DFT results

According to GGA-PBE, Nb₆InSn (Pm-3, #200) has a bulk modulus of 159 GPa. According to r²SCAN, Lu₂Ni₂Pb (P4/mbm, #127) (spin-unpolarized) has a formation energy of -0.48 eV per atom. At the r2SCAN+U level, BaCoO₃ (barium cobaltate) (C2/c, #15) shows a formation energy of -1.96 eV per atom. At the r²SCAN level, vacancy-ordered double perovskite dipotassium hexabromoplatinate shows a shear modulus of 8 GPa and a Young's modulus of 20 GPa. At the r²SCAN level, A-site-ordered perovskite CaCu₃Fe₄O₁₂ (Im-3, #204) shows a calculated band gap of 0.00 eV. At the GW (G0W0@r2SCAN) level, Ca₃PCl₃ perovskite shows a calculated band gap of 3.88 eV. According to r2SCAN+U, Ca3Cr2O6 (C2/m) (remark: the magnetic order is undecided) has a largest atomic moment of 2.46 μB, a magnetisation of 0.00 T and a lead of parallel spins over the best other order of 0.0 meV per magnetic atom. At the r²SCAN level, TaNbOs (Amm2) shows a density of 15.32 g/cm³, an energy above competing phases of 55 meV/atom, a cohesive energy of 7.81 eV/atom and a states at Fermi level of 0.65 per eV per atom. At the GGA-PBE level, SrPtBi (Pnma, #62) shows a magnetic moment of 0.00 μB per atom. According to optB86b-vdW, P (R-3m) has a volume of 16.2 Å³ per atom. In the lab, P (Cmce) shows a volume of 19.03 Å³/atom (293 K, diffraction). According to r2SCAN+U, InVF₆ (Imma, #74) (remark: the magnetic order is undecided) has a lead of parallel spins over the best other order of 0.0 meV per magnetic atom. At the HSE06+D3 level, ZrTiS₄ (P2/m, #10) shows a calculated least direct gap of 1.01 eV, a density of 3.77 g/cm³ and an energy above competing phases of 25 meV/atom. At the r²SCAN level, Na2CoH5 (Fmm2) shows a magnetic moment of 0.00 μB per atom. According to r²SCAN, FePd₂Be₃ (P4/mmm, #123) has a calculated band gap of 0.00 eV. At the r²SCAN level, Co₂H (P-3m1, #164) shows a magnetic moment of 1.12 μB per atom. According to r2SCAN+rVV10, Ba₂MoO₅ (Pnma, #62) has a bulk modulus of 94 GPa. At the GGA-PBE level, AgF4 (P21/c) shows a volume of 16.6 Å³ per atom. According to r²SCAN, Fe₂IrSi (P4/nmm, #129) has a magnetic moment of 1.28 μB per atom. According to GGA-PBE, Be₂SiO₄ (beryllium orthosilicate) (I-4, #82) has a density of 2.98 g/cm³ and a cohesive energy of 6.16 eV/atom. Experimentally, Be2SiO4 (phenakite, R-3) has a density of 3 g/cm³ (natural, approximate). At the r²SCAN level, CaNi₃Ge₂ (P6/mmm, #191) shows a magnetic moment of 0.00 μB per atom. According to r²SCAN, GdRh2P2 (P4/nmm) has a density of 8.79 g/cm³, an energy above competing phases of 39 meV/atom, a cohesive energy of 5.52 eV/atom and a states at Fermi level of 0.45 per eV per atom. At the HSEsol level, BeAl₂Se₄ (R3m, #160) shows a calculated least direct gap of 2.01 eV, a density of 4.31 g/cm³ and an energy above competing phases of 83 meV/atom. According to PBE+D3, CuBr (P42/m) has a formation energy of -0.19 eV per atom. Experimentally, CuBr (cubic, F-43m) has a formation enthalpy of -105 kJ/mol. At the r2SCAN+U level, ScV₃O₅ (Cm, #8) (remark: the magnetic order is undecided) shows a magnetic moment of 0.00 μB per atom. According to GGA-PBE, MnP-type iron monoarsenide (Pnma, #62) has a magnetic moment of 0.00 μB per atom. According to PBE+U, LiNi₂MnO₄ (P1, #1) has a formation energy of -1.64 eV per atom. According to r²SCAN, W₆Co₆Be (R-3m, #166) has a volume of 12.3 Å³ per atom. According to r²SCAN, TlInF₄ (P4/mmm, #123) has a magnetic moment of 0.00 μB per atom. According to GGA-PBE, Mn₃InC (R-3m, #166) has a volume of 12.2 Å³ per atom. According to r2SCANh, CaZnOS (calcium zinc oxysulfide) (P6₃mc, #186) has a formation energy of -2.12 eV per atom. At the r2SCAN+U level, FeHF₃(HF₂) (Cc, #9) shows a magnetic moment of 0.00 μB per atom. According to GGA-PBE, Y₂Fe (I4/mcm, #140) has a magnetic moment of 0.00 μB per atom.